DFT results

At the PET-MAD-S 1.6 (machine-learned potential) level, Nb4GaC3 (space group P63/mmc, hexagonal) shows a volume of 13.0 Å³/atom. At the optB88-vdW level, MgCd3S3Se (space group Pmmm, orthorhombic) shows a volume of 21.0 Å³/atom. According to TM, In3Ga2As3Sb2 (space group Imm2, orthorhombic) has a volume of 28.1 Å³/atom. According to PET-MAD-S 1.6 (machine-learned potential), Y6Ru4ZnCd (space group P4/mmm) (-1.5% uniaxial strain along [001]) has a volume of 20.9 Å³/atom. According to r²SCAN, CuNiAl12 (space group R-3) (-0.5% uniaxial strain along [11-20]) has a volume of 14.9 Å³/atom. At the PBEsol level, La3Hg3Sb4 (space group I-43d) shows a volume of 27.8 Å³/atom. According to CHGNet 0.3.0 (machine-learned potential), Sr2OsZnO6 (space group C2/m) has a volume of 12.8 Å³/atom. According to Stillinger-Weber (force field), Hg3Zn2Se5 (space group Cm, monoclinic) (+1% [100] uniaxial strain) has a volume of 26.0 Å³/atom. At the PET-OMat-S+D3(BJ) (machine-learned potential) level, C14H8O2 (space group P21/c) (at 1.5 GPa) (remark: doubtful: it relaxed to a cell whose proportions differ from the given one's by over 8%) shows a volume of 8.6 Å³/atom. In the lab, C14H8O2 (P21/c) at ambient pressure shows a volume of 9.96 Å³/atom (diffraction). According to PBEsol, InScTl2Se4 (space group P2/m, monoclinic) has a volume of 25.8 Å³/atom. According to optB88-vdW, HfZr2TaSe8 (space group P2/m, monoclinic) has a volume of 24.9 Å³/atom. At the MACE-MPA-0+D3(BJ) (machine-learned potential) level, LaHfNO2 (space group Pmma) shows a volume of 13.9 Å³/atom. At the PBEsol level, Fe4IrPdGe2 (space group P-4m2, tetragonal) shows a volume of 12.6 Å³/atom. At the HSE06+D3 level, BiN2F5 (space group Immm, orthorhombic) shows a volume of 18.4 Å³/atom. According to PET-OMAD-S (machine-learned potential), AgInSb (space group R3m, rhombohedral) has a volume of 23.0 Å³/atom. According to PBEsol, Sc3RuIr2Ga3 (space group P-62m, hexagonal) has a volume of 16.2 Å³/atom.